First-principles data

BaTiS3 in P4mm by PBEsol -> calculated bandgap energy 0.0 eV; vs observed: BaTiS3 (quasi-1D hexagonal, P63cm): band gap = 0.35 eV (polarised infrared transmission)
rock-salt InP in Fm-3m, -1% biaxial strain in the (110) plane by r2SCAN -> calculated bandgap energy 0.0 eV; vs observed: InP (phase not stated): band gap = 1.35 eV (p-type layer)